{"compound": "Mn3Co2Pt3Ni4", "space_group": "P2/m", "method": "PBEsol", "length of lattice vector a [angstrom]": 4.375, "b lattice parameter [angstrom]": 2.663, "unit cell dimension c [angstrom]": 12.53, "density [g/cm^3]": 12.55, "nearest-neighbor distance averaged over all atoms [angstrom]": 2.551, "lattice angle β of the conventional cell [deg]": 91.97}
{"compound": "CH₆F₆N₃As", "space_group": "#166", "method": "r2SCAN+D3(BJ)", "length of lattice vector a [angstrom]": 8.314, "unit cell dimension c [angstrom]": 16.04, "density [g/cm^3]": 2.584}
{"compound": "TaW3S5Te3", "space_group": "P3m1", "system": "-1.5% biaxial strain in the (0001) plane", "method": "r2SCAN+D3(BJ)", "length of lattice vector a [angstrom]": 3.289, "unit cell dimension c [angstrom]": 26.07, "density [g/cm^3]": 8.672, "nearest-neighbor distance averaged over all atoms [angstrom]": 2.496, "distance from tantalum to the closest atom in its first coordination shell [angstrom]": 2.455, "longest Ta–neighbour distance in the first coordination sphere [angstrom]": 2.462}
{"compound": "CoPt₃GeSi₃", "space_group": "#6", "system": "biaxially strained by -1.6% in the (010) plane", "method": "r²SCAN", "length of lattice vector a [angstrom]": 5.333, "b lattice parameter [angstrom]": 3.623, "unit cell dimension c [angstrom]": 5.915, "density [g/cm^3]": 11.64, "nearest-neighbor distance averaged over all atoms [angstrom]": 2.353, "distance from cobalt to the closest atom in its first coordination shell [angstrom]": 2.318}
{"compound": "YCoGe₂", "space_group": "#63", "method": "PBEsol", "length of lattice vector a [angstrom]": 4.092, "b lattice parameter [angstrom]": 16.39, "unit cell dimension c [angstrom]": 4.096, "density [g/cm^3]": 7.089, "nearest-neighbor distance averaged over all atoms [angstrom]": 2.466}
{"compound": "KLa₂MnO₅", "space_group": "#71", "system": "parallel (FM) spin order", "method": "PBEsol", "length of lattice vector a [angstrom]": 3.884, "b lattice parameter [angstrom]": 6.122, "unit cell dimension c [angstrom]": 11.33, "density [g/cm^3]": 5.570, "nearest-neighbor distance averaged over all atoms [angstrom]": 2.229}
{"compound": "Zr2RuPt3Si4", "space_group": "P-4m2", "method": "r²SCAN", "length of lattice vector a [angstrom]": 3.915, "unit cell dimension c [angstrom]": 10.44, "density [g/cm^3]": 10.18, "nearest-neighbor distance averaged over all atoms [angstrom]": 2.497, "distance from zirconium to the closest atom in its first coordination shell [angstrom]": 2.911, "longest Zr–neighbour distance in the first coordination sphere [angstrom]": 3.132}
{"compound": "NaCl-type mercury telluride", "system": "at 4 GPa", "method": "r²SCAN", "length of lattice vector a [angstrom]": 5.969, "density [g/cm^3]": 10.25, "nearest-neighbor distance averaged over all atoms [angstrom]": 2.985, "distance from mercury to the closest atom in its first coordination shell [angstrom]": 2.985, "longest Hg–neighbour distance in the first coordination sphere [angstrom]": 2.985, "ΔV/V0 [%]": -6.169, "experimental value": "HgTe (coloradoite, F-43m) at ambient pressure: density 8.0855 g/cm³ (X-ray)"}
{"compound": "Ni₅Mn₂Sb", "space_group": "#139", "method": "r²SCAN", "length of lattice vector a [angstrom]": 3.686, "unit cell dimension c [angstrom]": 14.39, "density [g/cm^3]": 8.919, "nearest-neighbor distance averaged over all atoms [angstrom]": 2.544}
{"compound": "CaCu₃O₄", "space_group": "#65", "system": "-1% uniaxial strain parallel to [010]", "method": "r²SCAN", "length of lattice vector a [angstrom]": 5.442, "b lattice parameter [angstrom]": 10.72, "unit cell dimension c [angstrom]": 3.276, "density [g/cm^3]": 5.121, "nearest-neighbor distance averaged over all atoms [angstrom]": 1.984, "distance from oxygen to the closest atom in its first coordination shell [angstrom]": 1.911}
{"compound": "Nb₂MoPt", "space_group": "#123", "method": "r²SCAN", "length of lattice vector a [angstrom]": 3.277, "unit cell dimension c [angstrom]": 6.227, "density [g/cm^3]": 11.85, "nearest-neighbor distance averaged over all atoms [angstrom]": 2.776}
{"compound": "CBr2Se4", "space_group": "Pna21", "system": "-0.75% uniaxial strain along [010]", "method": "HSE06+D3", "length of lattice vector a [angstrom]": 21.34, "b lattice parameter [angstrom]": 4.408, "unit cell dimension c [angstrom]": 8.568, "density [g/cm^3]": 4.020, "nearest-neighbor distance averaged over all atoms [angstrom]": 2.114, "distance from carbon to the closest atom in its first coordination shell [angstrom]": 1.828, "experimental value": "CBr2Se4 (Pna21): a = 21.169, b = 4.176, c = 8.496 Å (diffraction, on the paper's own axes)"}